Simulation summary

compound	symmetry	case	functional	result	lab value
zinc-blende Si0.5Ge0.5	No. 216	+2% uniaxial strain along [001]	GFN1-xTB (tight binding)	theoretical electronic band gap 0.28 eV	Si0.5Ge0.5 (alloy, amorphous): optical gap = 1.45 eV (film, hydrogenated a-Si,Ge:H, about 50 at.% Ge, glow discharge, Tauc plot)
rhombohedral NiZrO3	No. 148	-	vdW-DF-cx	maximum local spin moment 1.522 μB	-
tetragonal Cs2N3Cl	No. 127	-	GGA-PBEsol	elastic stiffness coefficient c33 33.95 GPa; elastic stiffness coefficient c44 6.47 GPa; Poisson's ratio (Voigt–Reuss–Hill average) 0.290; polycrystalline longitudinal elastic wave velocity vl 2.772 km/s; S-wave velocity of the polycrystalline material 1.507 km/s; Debye temperature (elastic) 170.6 K	-
PdAs2F12	P-1	-	r²SCAN+rVV10	unit-cell parameter a 4.993 Å; b 5.045 Å; cell length c 8.230 Å; ρ 4.294 g/cm3; mean distance to the closest neighbouring atom 1.769 Å	a = 5.009, b = 5.383, c = 8.649 Å (single crystal, single-crystal diffraction, on the paper's own axes)